DFT results

[HSE06 hybrid DFT] FeSbO4 (space group I41md), +2.4% biaxial strain in the (001) plane, other dimensions held: calculated Eg^dir = 2.804 eV, highest spin moment of any atom = 4.184 μ_B, strain energy per atom = 16.22 meV per atom, average in-plane stress (tensile positive) = 9.178 GPa
[optB88-vdW] monoclinic HgN3 (space group P21/c): calculated Eg^dir = 2.684 eV
[mTASK] tetragonal Mg2SnSiAs4 (space group I-4), (100) biaxial strain, ε = +1%: calculated Eg^dir = 2.459 eV
[HSE06 hybrid DFT] monoclinic Ag2ZnSiS4 (space group Pc), uniaxial [010] strain of +3%: calculated Eg^dir = 3.045 eV, harmonic average of the effective mass of holes over crystal directions = 0.876 mₑ, strain energy per atom = 3.651 meV per atom, stress along the uniaxial loading direction (positive for tension) = 1.810 GPa [experimental value: unstrained Ag2ZnSiS4 (Pc): optical gap = 3.28 eV]
[TM] triclinic Na2AlGaSSe3 (space group P1): calculated Eg^dir = 2.684 eV
[HSE06 hybrid DFT] monoclinic Sr2YBiO2Te3 (space group Cm), (001) biaxial strain, ε = +1.2%: calculated Eg^dir = 2.646 eV, strain energy per atom = 1.492 meV per atom, average in-plane stress (tensile positive) = 0.772 GPa
[PBEsol+U] delafossite ScCuO2 (space group R-3m): calculated Eg^dir = 2.754 eV [experimental value: optical gap = 3.88 eV (3-layer polytype, powder, UV-vis absorption spectra)]
[DD-RSH-CAM] tetragonal Hg2SiTe4 (space group I-42m): calculated Eg^dir = 1.391 eV
[rSCAN] tetragonal Rb3AlF6 (space group I4/m): calculated Eg^dir = 7.120 eV
[DSH] delafossite AgAlO2 (space group R-3m): calculated Eg^dir = 5.023 eV
[DFT-LDA] monoclinic C5H10N2O6 (space group P21): calculated Eg^dir = 4.639 eV
[TASK] monoclinic Hg3SbI3 (space group Pm): calculated Eg^dir = 0.738 eV
[HSE06 hybrid DFT] monoclinic Ba2LaTaO6 (space group P21/c): calculated Eg^dir = 5.193 eV
[HSE06 hybrid DFT] monoclinic Cu2HgSiSeS2Te (space group Cm), uniaxial [001] strain of +1%: calculated Eg^dir = 1.284 eV, strain energy per atom = 0.430 meV per atom, stress along the uniaxial loading direction (positive for tension) = 0.623 GPa
[rVV10] triclinic C2H7N3S2 (space group P-1), at 2 GPa (remark: doubtful: the cell isn't fully relaxed): calculated Eg^dir = 1.300 eV
[r2SCANh] Ga3AlBP5 (space group R3m): calculated Eg^dir = 1.576 eV
[r2SCAN0] SiCl4 (space group I-43m), at 2 GPa: calculated Eg^dir = 8.518 eV
[B3PW91] tetragonal CaInAlSe4 (space group I-4), (100) biaxial strain, ε = +1%: calculated Eg^dir = 3.650 eV
[HSE06+D3(BJ)] orthorhombic Se (space group C2221), uniaxial [010] strain of -1%: calculated Eg^dir = 2.063 eV, harmonic average of the effective mass of holes over crystal directions = 0.825 mₑ [experimental value: unstrained Se (P3221): smallest direct gap = 1.95 eV (at an unstated temperature); unstrained Se (trigonal, P3121): hole mass = 1.4 m_e (density-of-states)]
[HSE06 hybrid DFT] tetragonal Cs2RhCl5 (space group P4/mmm) (remark: doubtful): calculated Eg^dir = 1.230 eV
[r2SCAN meta-GGA] monoclinic C2N4O4Te3 (space group C2/c), uniaxial [010] strain of +2.4%: calculated Eg^dir = 0.995 eV
[SCAN+rVV10] C18H10Cl2O2Se2 (space group P-1), at 1 GPa: calculated Eg^dir = 1.241 eV
[N12-SX] AlGeTe3 (space group P-31m), on the lattice of InGeTe3: calculated Eg^dir = 1.595 eV
[GGA-PBEsol] rhombohedral La3Au3Sb2AsH3 (space group R3): calculated Eg^dir = 0.484 eV
[HSE12] monoclinic CsTlIn2ICl3 (space group Pm): calculated Eg^dir = 3.211 eV
[SCAN0] tetragonal AgCu2PSe4 (space group I-42m): calculated Eg^dir = 2.402 eV
[DFT-LDA] stillwellite-type PbBPO5: calculated Eg^dir = 4.443 eV
[ωB97X] AlInTe3 (space group R3m): calculated Eg^dir = 5.601 eV
[HSE06 hybrid DFT] triclinic BaSrAg2O8 (space group P1): calculated Eg^dir = 2.314 eV
[HSE06 hybrid DFT] orthorhombic SrCdH4F8 (space group F222): calculated Eg^dir = 7.993 eV
[GW (G0W0 from PBE)] tetragonal BiOBr, (001) biaxial strain, ε = -4.5%: calculated Eg^dir = 4.499 eV, median photon energy of the optical transitions = 7.335 eV [experimental value: unstrained BiOBr (P4/nmm): smallest direct gap = 3.0 eV (293 K, optical absorption)]
[HSE06 hybrid DFT] triclinic MgCd2Zn2O5 (space group P1), -3% (001) biaxial strain, out-of-plane dimension fixed: calculated Eg^dir = 2.046 eV